Simulation summary

Q: What does LDA give for Ag2CaTeSe4 [Imma, no. 74]?
A: The DOS near EF (about ±0.4 eV) is 0.443 states/eV per atom.

Q: What does r2SCAN give for Zn6Pd5 [C2/m, no. 12]?
A: The enthalpy of formation is -0.52 eV/atom.

Q: What does HSE06 give for a tellurium substitutional on copper in delafossite GaCuO2 [R-3m, no. 166] (14.3% Te)?
A: The theoretical largest gap near EF is 0.744 eV, the theoretical highest occupied to lowest unoccupied eigenvalue gap is 0.000 eV, the M_tot per cell is 1 Bohr magnetons and the maximum atom-resolved spin moment is 0.283 Bohr magnetons.
In experiments on undoped GaCuO2 (R-3m), the band gap is 2.55 eV (powder, optical absorption).

Q: What does r2SCAN give for Al11Co7Ge [P-1, no. 2] (far pair)?
A: The d_min(Ge–Ge) is 3.720 Å.